compound & space group & theory & average volume per atom [Å³/atom] & experiment \\
\hline
TiCuO3 & P-1 & HSEsol & 10.2 & - \\
HgZn3Se4 & I-42m & r2SCAN & 24.2 & - \\
RuMg2O4 & Fd-3m & r2SCAN & 10.8 & - \\
KNaLiAs & P21/m & r2SCAN & 25.7 & - \\
V5K3O14 & P-1 & r2SCAN+rVV10 & 14.7 & V5K3O14 (P31m): volume = 14.72 Å³/atom (100 K, diffraction) \\
ZnCu2O4 & I4_1/amd & r2SCAN+U & 10.9 & - \\
Cd2YBaLi3Sb4 & P3m1 & r2SCAN & 26.9 & - \\
Li2C9Br & P-3m1 & r2SCAN & 11.8 & - \\